When ZrWSi4 (Amm2, no. 38) is calculated with PET-OMat-S (machine-learned potential), the V/N is 15.4 Å³/atom.
We ran PBEsol on MgInAlO4 (R3m) (at 1.5 GPa) and found that its V/N is 11.3 Å³/atom.
When TiAgAl2 (P4/mmm, no. 123) (at p = 6 GPa) is calculated with LDA, the V/N is 14.6 Å³/atom.
When ordered Ge0.5Sn0.5O2 (P21/c, no. 14) is calculated with r²SCAN, the V/N is 10.6 Å³/atom.
We ran PET-OMat-S (machine-learned potential) on MnPdNi2 (Pmmm) and found that its V/N is 12.6 Å³/atom.
We ran PBEsol on Mg3SeTe2 (Imm2, no. 44) and found that its V/N is 30.8 Å³/atom.
We ran PBE+D3(BJ) on Hf4SSe6Te (Pm) and found that its V/N is 24.5 Å³/atom.
We ran r²SCAN on Ba2SrTi3O9 (Amm2) (-2.25% uniaxial strain along [100]) and found that its V/N is 12.6 Å³/atom.
When Sn3Ge4Si5 (P3m1, no. 156) (biaxially strained by -1% in the (0001) plane) is calculated with GFN1-xTB (tight binding), the V/N is 25.0 Å³/atom.
We ran PW91 on β-Ge3N4 and found that its V/N is 13.0 Å³/atom.
We ran LDA on TiMo2Al (Fm-3m, no. 225) and found that its V/N is 14.8 Å³/atom.
Measurements on ZrSiO4 (I41/amd) find a volume of 10.93 Å³/atom (diffraction). We ran r²SCAN on ZrSiO4 (P4/nbm, no. 125) and found that its V/N is 9.7 Å³/atom.
In the lab, TiRu (Pm-3m) shows a volume of 14.42 Å³/atom (diffraction). We ran CHGNet 0.3.0 (machine-learned potential) on B2 TiRu and found that its V/N is 14.7 Å³/atom.
When ordered AlP0.75As0.25 (Cm, no. 8) is calculated with PBEsol, the V/N is 21.0 Å³/atom.
In the lab, Rh (Fm-3m) shows a volume of 13.75 Å³/atom (diffraction). When face-centered cubic Rh is calculated with GFN1-xTB (tight binding), the V/N is 14.3 Å³/atom.
We ran PET-OMAD-S (machine-learned potential) on Ir2Cu (I4/mcm, no. 140) (biaxially strained by +2% in the (001) plane) and found that its V/N is 13.7 Å³/atom.